monoclinic ordered Hf0.5Ti0.5O2 in C2/m, #12 by rev-vdW-DF2 (remark: doubtful: it includes the strain energy of another functional's geometry) -> ΔEf -3.49 eV/atom; vs measured: HfTiO4 (orthorhombic alpha-PbO2 type, disordered, Pbcn): formation enthalpy -2034 kJ/mol (powder, 298 K, oxide-melt solution calorimetry with tabulated oxide enthalpies)
orthorhombic GeSi5 in Imm2, #44, substitutional As on the Si site (As_Si) (next to 4 Si), 4% As substitution by PBEsol -> cell parameter a 3.880 Å, b-axis length 11.62 Å, length of lattice vector c 5.469 Å, mean dopant-site bond length (CN = 4) 2.429 Å, relative variation of the volume per atom 0.024 %
InGa3Te4 in P3m1, Pb substituting for In, 1 in 4 by MACE-MPA-0 (machine-learned potential) (remark: doubtful: it includes the strain energy of another functional's geometry) -> substitutional energy 0.80 eV
AgAuTe in Cmcm, (100) surface, 4.4 Å film by PBEsol -> γ_surf 0.32 J/m2
triclinic Zn4Sn2SiGeN8 in P1, #1 by PET-MAD-S 1.6 (machine-learned potential) -> volume per atom 12.1 Å^3/atom
trigonal Si3GeSn2 in P3m1, #156 by PBE -> lowest optical phonon frequency at Γ (imaginary shown as negative) 50.59 cm^-1
GeSiCSn in P3m1, (11-20) surface, 7.5 Å film by PBE+D3(BJ) -> theoretical E_gap 0.16 eV
orthorhombic ordered Cs0.5Rb0.5O in Imm2, #44 by PBE -> lowest optical phonon frequency at Γ (imaginary shown as negative) 76.80 cm^-1
orthorhombic TiO2 in Pnma, #62, substitutional Br on the O site (Br_O) (2-fold site), on 1 of 16 sublattice sites by r2SCAN (remark: doubtful: it includes the strain energy of another functional's geometry) -> substitutional energy 3.30 eV
tetragonal TlGaTe2 in I4/mcm, #140 by PET-OMAD-S (machine-learned potential) -> ΔEf -0.33 eV/atom
orthorhombic ZrNb3 in Cmmm, #65 by ADP (force field) (remark: doubtful: it relaxed to a cell whose proportions differ from the given one's by over 8%) -> volume per atom 18.9 Å^3/atom
hP12-WB2 in P63/mmc by PBEsol -> electronic density of states near the Fermi level (within about 0.4 eV) 0.262 states/eV per atom
zinc-blende GaAs in F-43m, (110) surface, 4.1 Å film by PBE -> mean nearest-neighbour distance 2.438 Å, distance between the top and bottom atomic planes of the slab 2.543 Å, closest atom–atom distance 2.438 Å
PtCu5 in Cmmm, neutral Cu vacancy (site 2 of 3), 36-atom cell, Pt-rich by PBEsol -> E_f 1.30 eV
orthorhombic Ta2NbRu9 in Cmmm, #65 by r2SCAN -> ΔEf -0.19 eV/atom
trigonal Cu2InAlSe4 in P-3m1, #164, (11-20) face, d_slab = 9.9 Å by PBE -> ionization potential 5.48 eV
triclinic MnAlO3 in P-1, #2, substitutional F on the O site (F_O) (site 2 of 3), on 1 of 18 sublattice sites by r2SCAN -> net spin magnetisation per cell 1 μB, largest atomic spin magnetic moment 3.951 μB
D022 NbAl3 in I4/mmm, (100) surface, 5.7 Å film by PBEsol -> γ_surf 2.20 J/m2
wurtzite InP in P6_3mc, #186 by HSE06@PBE -> theoretical E_gap 1.14 eV; vs measured: InP (P63mc): band gap 1.42 eV (nanostructure, 300 K, photoluminescence)
zinc-blende CdTe in F-43m, Ag substituting for Cd, 1 in 16 by PET-OMAD-S (machine-learned potential) -> substitutional energy 0.97 eV
TaSe2, 2D slab by PBE -> work function φ 4.71 eV
HfZrGe2O8 in I-4, N substituting for O (site 1 of 2), 1 in 16 by PBEsol -> substitutional energy 4.81 eV
monoclinic ordered GeS0.5Te0.5 in P2_1/m, #11 by rVV10 -> average bond length from Te to its 3 closest atoms 2.850 Å
hexagonal ordered Ta0.5Nb0.5N in P-6m2, #187, neutral O interstitial (O_i), 36-atom simulation cell, with respect to the elemental phases by SevenNet-0 (machine-learned potential) -> E_f 0.35 eV
trigonal HfZrSSe3 in P3m1, #156, substitutional Bi on the Se site (Bi_Se) (site 1 of 3), on 1 of 12 sublattice sites by PBE+D3(BJ) (remark: doubtful) -> net spin magnetisation per cell 0.160 μB, largest atomic spin magnetic moment 0.031 μB
2H-SiC in P6_3mc, #186, (10-10) face, 13.4 Å layer with hydrogen surface passivation by r2SCAN -> E_vac − E_CBM 2.10 eV
tetragonal PtPdSi in I-4m2, #119, substitutional Cu on the Pd site (Cu_Pd), on 1 of 8 sublattice sites by PBEsol -> electronic density of states near the Fermi level (within about 0.4 eV) 0.421 states/eV per atom
ζ-Nb4C3, neutral N interstitial (N_i), calculated in a cell of 28 atoms by PBE -> electronic density of states near the Fermi level (within about 0.4 eV) 0.323 states/eV per atom
hcp Cu in P6_3/mmc, #194, (0001) face, d_slab = 6.3 Å by PET-OMat-S (machine-learned potential) -> γ_surf 1.41 J/m2; vs measured: Cu (Fm-3m): mean surface energy 1.65 J/m² (solid-vapour)
tetragonal Pt2CuAl6 in I4/mmm, #139 by SevenNet-0 (machine-learned potential) -> lowest optical phonon frequency at Γ (imaginary shown as negative) 62.86 cm^-1
cuprite (Cu2O), (111) face, d_slab = 7.3 Å by PBEsol -> E_vac − E_CBM 4.31 eV; vs measured: Cu2O (cuprite, Pn-3m): electron affinity 3.1 eV (300 K, approximate)
VCl3 in R-3, sheet, 1 layer by PBE+D3(BJ) -> mean nearest-neighbour distance 2.374 Å, out-of-plane distance between the outermost atoms 2.743 Å, cell parameter a 5.936 Å